Q: What does PET-OMat-S (machine-learned potential) give for tetragonal Zr4Fe2IrRh (P4/mmm)?
A: The V/N is 17 Å3/atom.

Task: estimate the DFT (r2SCAN) result for Zr3Si5C8 (P3m1).
Answer: harmonic average of the effective mass of holes over crystal directions 0.229 m_0

Q: What does DFT-PBEsol give for tetragonal FeGe2 (P4/mmm) (ferromagnetic)?
A: The formation energy from the elements is -0.1 eV atom⁻¹.

Q: What does PET-OMat-S (machine-learned potential) give for orthorhombic Cd2MgSe3 (Immm)?
A: The formation energy from the elements is -0.7 eV atom⁻¹.

Q: What does rVV10 give for triclinic C16H11IS (P1) (remark: doubtful)?
A: The harmonic average of the effective mass of holes over crystal directions is 3.235 m_0.

Q: What does DFT (LDA) give for C3Cl3BrN2S3 (P21/m)?
A: The electron effective mass m* is 3.61 m_0.

Task: estimate the DFT (LDA) result for monoclinic NiSi2P3 (Cm).
Answer: density of states N(E) averaged over approximately EF ± 0.4 eV 0.298 states/eV per atom

Q: What does HISS give for monoclinic Mn2FePtNi8 (Cm) (biaxially strained by +1.6% in the (100) plane, cell otherwise fixed)?
A: The theoretical band-gap energy is 0.0 eV.

Task: estimate the optPBE-vdW result for FeO2Br (C2/m).
Answer: density of states N(E) averaged over approximately EF ± 0.4 eV 0.846 states/eV per atom and max. atomic spin moment ms 3.681 Bohr magnetons

Q: What does hybrid DFT (HSE06) give for tetragonal Sr2SiPtO6 (I4/m)?
A: The theoretical direct gap Eg,dir is 1.960 eV.

Q: What does BEEF-vdW give for monoclinic Mo5Ru3Ni2 (Cm) (pressurized to 10 GPa)?
A: The density of states N(E) averaged over approximately EF ± 0.2 eV is 0.928 states/eV per atom.

Task: estimate the DFT-PBEsol result for rhombohedral TlUF6 (R-3).
Answer: second-order elastic constant C44 4.47 GPa, max. atomic spin moment ms 1.067 Bohr magnetons, Hill-averaged Poisson ratio 0.292, longitudinal sound velocity vl (polycrystalline) 1.989 km s⁻¹, transverse sound velocity vt of the polycrystalline aggregate 1.077 km s⁻¹ and Debye temperature from elastic constants 138.5 K

Task: estimate the PBEsol+DMFT result for SnV2S5Te (P3m1) (+1% biaxial strain in the (0001) plane).
Answer: maximum PM-phase persistent d-shell moment 0.694 Bohr magnetons, instantaneous d-shell moment (maximum over sites) 1.914 Bohr magnetons and ratio of the quasiparticle effective mass to the band mass 1.601

Task: estimate the DFT-PBEsol result for SnSe (P63mc).
Answer: theoretical direct gap Eg,dir 0.404 eV
When SnSe (orthorhombic (GeS-type, Pnma)) is measured, the smallest direct gap is 1.07 eV (single crystal, 20 K, photoreflectance).

Q: What does DFT-PBEsol give for orthorhombic Cu3TeF8 (C222)?
A: The theoretical band-gap energy is 0.0 eV.

Task: estimate the hybrid DFT (HSE06) result for rhombohedral Sr2SiGeH12 (R-3m) ((0001) in-plane biaxial strain of +1.2%).
Answer: lattice strain perpendicular to the (0001) planes -0.244 %

Task: estimate the PET-OMAD-S (machine-learned potential) result for Ag2CuSbSe4 (Amm2).
Answer: V/N 23 Å3/atom

Q: What does evGW0@r²SCAN give for monoclinic Na3TaF8 (C2/c) ((100) in-plane biaxial strain of +2%)?
A: The theoretical band-gap energy is 10.0 eV.

Task: estimate the PET-MAD-S 1.6 (machine-learned potential) result for Zr7AlN2 (Fm-3m).
Answer: B0 128 GPa

Task: estimate the DFT (r2SCAN) result for monoclinic Pb5ZnSe6 (C2/m).
Answer: formation energy from the elements -0.6 eV atom⁻¹

Task: estimate the rVV10 result for triclinic C16H2Br2F10N4 (P-1) (pressurized to 4 GPa).
Answer: V/N 10 Å3/atom
As measured, C16H2Br2F10N4 (P-1) at ambient pressure has a volume of 12.45 Å³/atom (100 K, diffraction).

Q: What does EV93 give for CsNaZn3O4 (Cm)?
A: The electron effective mass m* is 0.30 m_0.

Q: What does DFT (r2SCAN) give for tetragonal Nb2Ru (I4/mmm)?
A: The power reflection coefficient at 589 nm is 59.20 %, the refractive index at 589 nm is 4.494, the 589 nm extinction coefficient is 3.724, the refractive index at 193 nm is 1.071 and the 193 nm extinction coefficient is 2.948.

Q: What does DFT-PBEsol give for Ba3Ag2P4 (C2/m)?
A: The formation energy from the elements is -0.8 eV atom⁻¹.

Q: What does hybrid DFT (HSE06) give for Ti4SnSiC2 (P-6m2) (remark: doubtful: it includes the strain energy of another functional's geometry)?
A: The formation energy from the elements is -0.9 eV atom⁻¹.

Q: What does DFT (LDA) give for Nb2V2C3 (C2/m) (remark: doubtful: it includes the strain energy of another functional's geometry)?
A: The formation energy from the elements is -0.7 eV atom⁻¹.

Task: estimate the r²SCAN+rVV10 result for trigonal SrH2S2 (P-3m1).
Answer: B0 18 GPa

Q: What does r²SCAN+rVV10+SOC give for PSiF7 (P-1) (remark: doubtful)?
A: The harmonic average of the effective mass of holes over crystal directions is 7.845 m_0.

Task: estimate the DFT (r2SCAN) result for hexagonal Pd3InSn2 (P-6m2) (pressurized to 1 GPa).
Answer: V/N 20 Å3/atom

Q: What does hybrid DFT (HSE06) give for rhombohedral Ga2Al2N3Sb (R3m)?
A: The density of states N(E) averaged over approximately EF ± 0.2 eV is 0.100 states/eV per atom.

Q: What does PET-MAD-S 1.6+D3(BJ) (machine-learned potential) give for orthorhombic CsLiSe (Cmcm)?
A: The lowest zone-centre optic mode frequency (negative when imaginary) is -63.96 cm⁻¹.

Task: estimate the hybrid DFT (HSE06) result for InNi2Al (P4/mmm).
Answer: theoretical band-gap energy 0.0 eV